1. magnesium mercury osmium sulfide Mg<sub>8</sub>Hg<sub>3</sub>OsS<sub>12</sub> (P1): HSE06 calculated direct band gap 1.22 eV
2. Bi<sub>3</sub>O<sub>2</sub>Te<sub>3</sub> (I4/mmm): HSE06 calculated direct band gap 0.46 eV, calculated E<sub>g</sub> (with SOC) 0.00 eV
3. SiAs (P6<sub>3</sub>/mmc): HSE06 calculated direct band gap 2.42 eV, calculated E<sub>g</sub> (with SOC) 1.26 eV [lab value: SiAs (C2/m): band gap 1.45 eV (powder, diffuse reflectance)]
4. Ca3SnSe4 (Pmmm): HSE06 calculated direct band gap 1.87 eV, calculated E<sub>g</sub> (with SOC) 1.53 eV
5. Ag<sub>2</sub>HgSiTe<sub>4</sub> (I-42m): HSE06 calculated direct band gap 0.68 eV, calculated E<sub>g</sub> (with SOC) 0.44 eV
6. Ga2GeO4(OH)2 (Pna21): HSE06 calculated direct band gap 4.86 eV
7. Sr4BiTaV6O22 (P1): HSE06 calculated direct band gap 1.66 eV
8. rhombohedral NaNbO<sub>3</sub> (R3c): HSE06 calculated direct band gap 4.32 eV [lab value: NaNbO3 (Pbcm): smallest direct gap 4.45 eV (295 K, spectroscopic ellipsometry)]